First-principles data

At the GGA-PBEsol level, trigonal ZrTa₂Rh₉ in P-3m1, trigonal (under uniaxial strain of +1% in the [11-20] direction) shows a density of states within about 0.4 eV of the Fermi level of 0.691 states/eV per atom, an energy relative to the unstrained cell of 1.849 meV/atom and a uniaxial stress, positive in tension of 3.990 GPa.

According to SG4, hexagonal Ag₅Pd in P-62m, hexagonal has a volume of 16.3 Å³/atom.

According to PET-MAD-S 1.6 (machine-learned potential), Zn2SnGeP4 in I-4 has a volume of 21.3 Å³/atom.

According to r²SCAN, cubic ordered Hf₀.₅Zr₀.₅Cu₂ in F-43m, cubic has an energy of formation of -0.07 eV/atom.

According to HSE, CsK2TlCl4 in P2/m (+2.4% biaxial strain in the (001) plane) has a calculated band gap of 5.10 eV.

At the HSE level, monoclinic MgMn₅SSe₅ in Cm, monoclinic (lattice fixed to that of Ca₅MgSSe₅) shows a mean distance to the nearest neighbour of 2.597 Å and a mean distance from the Mn site to its 6 nearest neighbours of 2.946 Å.

At the LDA level, rhombohedral MgCd₃SeS₃ in R3m, rhombohedral shows a static permittivity of 9.0.

At the HSE level, monoclinic PbZnCd₂Se₂Te₂ in Cm, monoclinic shows a volume of 31.5 Å³/atom.

According to PET-MAD-S 1.6+D3(BJ) (machine-learned potential), cubic FrCsKLaI₆ in F-43m, cubic has a volume of 53.2 Å³/atom.

At the r²SCAN level, tetragonal Sc₄Nb₄SnGe₃ in I4mm, tetragonal (remark: doubtful: the cell and its end members may not have kept one structure) shows an energy of mixing from ScNbGe and ScNbSn in the P4/nmm structure of 16.91 meV/atom.

According to PET-OMat-S (machine-learned potential), hexagonal ZrO in P-62m (+3.6% shear strain between [0001] and [1-100]) (remark: without LO-TO splitting) has a top optical phonon of 542 cm-1.

At the r²SCAN level, monoclinic Y₂SiC₂N₆ in C2/m, monoclinic shows a highest zone-centre vibration of the computed cell of 2040 cm⁻¹.

According to r2SCAN+D3(BJ)+SOC, Ti3VC2P2 in P3m1 has a volume of 12.0 Å³/atom.

According to r²SCAN, orthorhombic B₄P₂AsSb in Amm2, orthorhombic (at 2.5 gigapascals) has a lowest optical phonon at the zone centre (negative if imaginary) of 119.7 cm⁻¹, a mean lattice thermal conductivity at 300 K of 206.7 W/(m K) and a mean lattice thermal conductivity at 300 K with a single isotope of each element of 244.2 W/(m K).

At the r²SCAN level, γ′-Co₄N shows a net moment of 1.36 μB/atom.

According to HSE, tetragonal ordered PdAl₀.₅Ga₀.₅ in P4/mmm, tetragonal has a density of states within about 0.2 eV of the Fermi level of 0.256 states/eV per atom, a mean Fermi velocity of 11.48 10⁵ m/s, a shear modulus (Hill average) of 45.59 GPa, a Young's modulus (Hill average) of 125.1 GPa, an elastic constant C11 of 241.7 GPa and an elastic constant C12 of 97.56 GPa.

According to PET-MAD-S 1.6 (machine-learned potential), CsK2RbAu2P2 in Pm has a lowest optical phonon at the zone centre (negative if imaginary) of 43.13 cm⁻¹.

At the PET-OMat-S (machine-learned potential) level, triclinic Mo₈FeW in P-1, triclinic (remark: not the ground state; without LO-TO splitting) shows a top optical phonon of 252 cm-1.

At the GGA-PBEsol level, GeSi7C2 in R3m (-3% biaxial strain in the (0001) plane) (remark: without LO-TO splitting) shows a top optical phonon of 748 cm-1.

According to PET-OMAD-S+D3(BJ) (machine-learned potential), monoclinic SrZrAs₂O₈ in C2/m, monoclinic (at 8 gigapascals) has a volume of 12.7 Å³/atom.

At the GGA-PBEsol level, CoAgTe4 in P2/m (at 1 GPa) (remark: without LO-TO splitting) shows a top optical phonon of 246 cm-1.

According to r2SCAN+rVV10, SbGaTe3 in P21/m has a mean electron mass of 0.12 m_e.

According to TM, cubic PtPdCu₂ in Fm-3m, cubic has a volume of 13.1 Å³/atom.

According to r²SCAN, cubic NbCoSi in F-43m, cubic ([111] axis strained by +4.5%, remaining dimensions unchanged) has an energy relative to the unstrained cell of 29.67 meV/atom and a uniaxial stress, positive in tension of 14.15 GPa.

At the GGA-PBEsol level, Zr2Pt2GeSi in R3m shows an energy of formation of -1.05 eV/atom.

At the GGA-PBEsol level, monoclinic Ag₂ZnGeS₃Se in Cm, monoclinic shows a lowest optical phonon at the zone centre (negative if imaginary) of 41.46 cm⁻¹.

According to GGA-PBEsol, rocksalt MgTe has a volume of 25.8 Å³/atom. As measured, MgTe (P63mc) has a volume of 33.00 Å³/atom (diffraction).

According to GGA-PBEsol, orthorhombic Cs₂ZnCl₂F₃ in Cmmm, orthorhombic has a bulk modulus of 30 GPa.

According to SCAN0, orthorhombic ordered AlP₀.₇₅As₀.₂₅ in Amm2, orthorhombic (-4.5% biaxial strain parallel to (010)) has a calculated smallest direct gap of 2.140 eV.

According to PET-OMAD-S (machine-learned potential), orthorhombic Ga₃NPAs in Imm2, orthorhombic has an elastic Debye temperature of 387.8 K.

According to HISS, Fe2Zn2OSe3 in C222 (on the lattice of Fe2Zn2OTe3) (remark: doubtful: it relaxed to a cell whose proportions differ from the given one's by over 8%) has a calculated band gap of 2.30 eV.

According to r²SCAN, BaSI in Immm has a calculated band gap of 2.65 eV.